Computed values

| compound | space group | system | method | result | lab value |
|---|---|---|---|---|---|
| CaZrO$_{3}$ | P4mm | - | PBEsol | density 4.244 g/cm³; mean distance to the nearest neighbour 2.088 Å; lattice constant a 4.032 Å; lattice constant c 4.316 Å; mean distance from the Ca site to its 4 nearest neighbours 2.397 Å | CaZrO3 (perovskite type, Pnma): density = 4.621 g/cm³ (X-ray cell volume) |
| Zr2CAl MAX phase | P63/mmc | - | PBEsol | density 5.405 g/cm³; mean distance to the nearest neighbour 2.467 Å; lattice constant a 3.290 Å; lattice constant c 14.52 Å; mean distance from the Al site to its 12 nearest neighbours 3.166 Å | density = 5.3 g/cm³ (theoretical density from lattice parameters), a = 3.323, c = 14.57 Å (powder XRD) |
| normal spinel Mg$_{2}$SnO$_{4}$ | - | - | PBE | density 4.712 g/cm³; mean distance to the nearest neighbour 2.024 Å; lattice constant a 8.672 Å; shortest distance from Sn to another atom 1.993 Å | density = 4.74 g/cm³, a = 8.6 Å (H1_1 (spinel type), diffraction) |
| MnB$_{4}$ | Pnnm | AFM, alternating (110) planes | PBE | density 4.484 g/cm³; mean distance to the nearest neighbour 1.776 Å | MnB4 (C2/m): density = 4.45 g/cm³ (X-ray density) |
| Ti2CuAl | Pmmm | - | PBEsol | density 5.265 g/cm³; mean distance to the nearest neighbour 2.604 Å; lattice constant a 2.879 Å; lattice constant b 3.871 Å; lattice constant c 5.271 Å; mean distance from the Ti site to its 12 nearest neighbours 2.752 Å | - |
| cubic BaZrO3 | Pm-3m | - | PBE | density 6.072 g/cm³; mean distance to the nearest neighbour 2.290 Å; lattice constant a 4.229 Å; mean distance from the Ba site to its 4 nearest neighbours 2.990 Å | density = 6.23 g/cm³ (cubic perovskite, theoretical density), a = 4.191 Å (cubic perovskite, 298 K, X-ray diffraction) |
| LiLu$_{2}$Pt | Fm$\bar{3}$m | ε_[001] = +0.8%, uniaxial | PBEsol | density 11.66 g/cm³; mean distance to the nearest neighbour 2.945 Å; shortest distance from Pt to its first shell of neighbours 2.945 Å; longest distance from Pt to its first shell of neighbours 2.945 Å; mean transverse strain -0.249 % | - |
| ZnSO4 | I-4 | - | PBEsol | density 2.948 g/cm³; mean distance to the nearest neighbour 1.560 Å; lattice constant a 4.927 Å; lattice constant c 7.493 Å; mean distance from the Zn site to its 4 nearest neighbours 1.939 Å | ZnSO4 (Pnma): density = 3.8 g/cm³ |
| MnPtSb | P4/nmm | - | PBEsol | density 10.44 g/cm³; mean distance to the nearest neighbour 2.665 Å | MnPtSb (C1b, F-43m): density = 10.38 g/cm³ (slowly cooled from 850 C, ordered) |
| senarmontite (Sb$_{2}$O$_{3}$) | - | - | r2SCAN+D3(BJ) | density 5.727 g/cm³; mean distance to the nearest neighbour 1.987 Å; lattice constant a 11.06 Å; mean distance from the Sb site to its 3 nearest neighbours 1.987 Å | density = 5.58 g/cm³ (senarmontite), a = 11.14 Å (senarmontite) |
| Fe2NiCu2 | Immm | - | PBEsol | density 8.892 g/cm³; mean distance to the nearest neighbour 2.462 Å; lattice constant a 2.472 Å; lattice constant b 3.588 Å; lattice constant c 12.53 Å; mean distance from the Fe site to its 12 nearest neighbours 2.514 Å | - |
| CoPdPAs | Pmm2 | - | r2SCAN | density 7.764 g/cm³; mean distance to the nearest neighbour 2.350 Å; lattice constant a 3.448 Å; lattice constant b 5.507 Å; lattice constant c 6.111 Å; mean distance from the Pd site to its 8 nearest neighbours 2.591 Å | - |
| Na$_{2}$Ni$_{2}$CS | P4mm | - | PBEsol | density 3.360 g/cm³; mean distance to the nearest neighbour 2.288 Å; lattice constant a 3.553 Å; lattice constant c 8.120 Å; mean distance from the Ni site to its 2 nearest neighbours 1.894 Å | - |
| rocksalt YP | Fm$\bar{3}$m | - | PBE | density 4.378 g/cm³; mean distance to the nearest neighbour 2.833 Å; lattice constant a 5.666 Å; mean distance from the P site to its 6 nearest neighbours 2.833 Å | density = 4.32 g/cm³ (X-ray), a = 5.661 Å (X-ray diffraction) |
| L11 CuNi | R$\bar{3}$m | - | LDA | density 9.740 g/cm³; mean distance to the nearest neighbour 2.446 Å; lattice constant a 2.446 Å; lattice constant c 12.06 Å; mean distance from the Cu site to its 12 nearest neighbours 2.452 Å | - |
| Ta2O5 | Cmmm | started as P2/m | LDA | density 7.705 g/cm³; mean distance to the nearest neighbour 1.927 Å; lattice constant a 3.822 Å; lattice constant b 12.95 Å; lattice constant c 3.849 Å; shortest distance from Ta to another atom 1.895 Å | Ta2O5 (rhombic): density = 8.2 g/cm³ |